First-principles data

sodium chloride, P = 8 GPa; PBE+D3(BJ); calculated VBM–CBM gap 6.20 eV; vs lab value: NaCl (Fm-3m) at ambient pressure: band gap 8.5 eV
ordered CdTe0.5S0.5 (P-4m2); SCAN; calculated VBM–CBM gap 0.81 eV
SrMg2Sb2 (P-3m1); DFT (PBE); calculated VBM–CBM gap 1.02 eV
lanthanum scandate (P-6m2); GW (G0W0 from PBE); calculated VBM–CBM gap 2.97 eV; vs lab value: LaScO3 (Pnma): band gap 6.0 eV (onset of optical conductivity)
ordered In0.5Al0.5N (R-3m), lattice parameters set to ScAlN2 values; r2SCAN meta-GGA; calculated VBM–CBM gap 3.13 eV; vs lab value: In0.5Al0.5N (alloy, wurtzite, P63mc): optical gap 2.56 eV (film, sputtered on sapphire, degenerate n-type 10^20-10^21 cm-3, Burstein-Moss shifted)
ordered Mg0.5Zn0.5Se (Cm); HSE06@PBE; calculated VBM–CBM gap 2.83 eV
C15 TaV2 (Fd-3m), P = 4 GPa; r2SCAN meta-GGA; calculated VBM–CBM gap 0.00 eV; vs lab value: TaV2 (C-15, Fd-3m) at ambient pressure: band gap 0 eV (a metal, no gap)
Pt2Cu (P-3m1); r2SCAN meta-GGA; calculated VBM–CBM gap 0.00 eV